DFT results

Q: What does WC give for orthorhombic PtCoB2 [Amm2]?
A: The calculated band gap is 0.00 eV.

Q: What does M05 give for Sr2BN2Cl [R-3m] (on the lattice of Sr2BN2Br)?
A: The calculated band gap is 4.73 eV.

Q: What does r2SCAN give for orthorhombic GaAl3Ag4Zr4 [Imm2]?
A: The calculated band gap is 0.00 eV.

Task: estimate the HSEsol result for orthorhombic Mg2BaO3 [Immm].
Answer: calculated band gap 4.61 eV

Q: What does r2SCAN give for Hg2SiTe4 [I-42m]?
A: The calculated band gap is 1.03 eV.

Task: estimate the DD-RSH-CAM result for orthorhombic K6Fr2Te3Se [Fmm2].
Answer: calculated band gap 3.44 eV

Task: estimate the HSE06 result for rhombohedral AlAgS2 [R-3m].
Answer: calculated band gap 2.68 eV
Experimentally, AlAgS2 (chalcopyrite, I-42d) has a band gap of 3.13 eV.

Q: What does HSE06 give for hexagonal CuPdSr2P2 [P-6m2]?
A: The calculated band gap is 0.00 eV.

Q: What does HISS give for trigonal TiW2SiC4 [P3m1] (+2% biaxial strain parallel to (0001), zero out-of-plane strain)?
A: The calculated band gap is 0.00 eV.

Task: estimate the r2SCAN result for corundum V2O3 ((10-10) plane strained biaxially by -2%).
Answer: calculated band gap 0.00 eV
Measurements on unstrained V2O3 (phase not stated) find a band gap of 0.6 eV (approximate, insulating phase below about 150 K).

Q: What does revM11 give for trigonal Al5InAs3Sb3 [P3m1]?
A: The calculated band gap is 5.18 eV.

Q: What does AM05 give for orthorhombic Ta2ZnO6 [Imm2]?
A: The calculated band gap is 2.82 eV.
When Ta2ZnO6 (Pbcn) is measured, the band gap is 4.36 eV.

Task: estimate the r2SCAN result for orthorhombic GaW2 [Fmmm].
Answer: calculated band gap 0.00 eV

Q: What does PBEsol+DMFT give for trigonal NbHf2Se2Te4 [P3m1] (under uniaxial strain of +0.5% in the [11-20] direction)?
A: The calculated band gap is 0.00 eV.

Q: What does CAM-B3LYP give for AsSeCl [P21/m]?
A: The calculated band gap is 3.89 eV.

Q: What does PBE0 give for Be2CdSSe2 [Cmc21]?
A: The calculated band gap is 4.28 eV.

Task: estimate the HSE06 result for tetragonal HgTl2SiSe4 [I-42m] (at a pressure of 1 GPa).
Answer: calculated band gap 1.36 eV

Q: What does MVS give for orthorhombic AgHS [Aem2] ((100) plane strained biaxially by -0.75%)?
A: The calculated band gap is 2.51 eV.

Q: What does PBEsol+SOC give for tetragonal RuFeSc2 [P4/mmm]?
A: The calculated band gap is 0.00 eV.

Task: estimate the HSE06+D3(BJ) result for monoclinic BiSbTe2S [P2/m].
Answer: calculated band gap 0.29 eV

Task: estimate the HSE06 result for tetragonal SnZrHf [I4mm] (with the lattice vectors of HfNbSn).
Answer: calculated band gap 0.00 eV

Task: estimate the DD-RSH-CAM result for rhombohedral NbSc2KO6 [R3].
Answer: calculated band gap 6.48 eV

Q: What does r2SCAN give for monoclinic AlRhBr6 [C2] (with the lattice vectors of RhAlCl6)?
A: The calculated band gap is 1.76 eV.

Q: What does HISS give for monoclinic Zn2CdMgSe2S2 [C2]?
A: The calculated band gap is 3.24 eV.

Task: estimate the TPSSh result for orthorhombic Sn2Pb3Se2Te3 [Imm2].
Answer: calculated band gap 0.46 eV

Task: estimate the HSE06 result for monoclinic Pt2PdZrSc2 [C2/c] ((001) plane strained biaxially by -1%).
Answer: calculated band gap 0.00 eV

Q: What does HSE06+D3 give for monoclinic InScS3 [P21/m] (uniaxial [010] strain of +1.5%, laterally clamped)?
A: The calculated band gap is 2.84 eV.

Task: estimate the PBEsol result for monoclinic SnAuNaSe2 [P2/c].
Answer: calculated band gap 0.21 eV

Q: What does LDA give for orthorhombic AuRbS [Cmcm]?
A: The calculated band gap is 1.90 eV.

Q: What does HSE06 give for rhombohedral Ag3O2 [R-3m]?
A: The calculated band gap is 0.00 eV.

Task: estimate the DD-r2SCANH result for scheelite-type MoCaO4 (uniaxial [001] strain of +2%, laterally clamped).
Answer: calculated band gap 6.15 eV
In experiments on unstrained MoCaO4 (I41/a), the band gap is 4.76 eV (single crystal, optical absorption edge).

Q: What does HSE06 give for rhombohedral Mg3CdS3Se [R3m]?
A: The calculated band gap is 3.25 eV.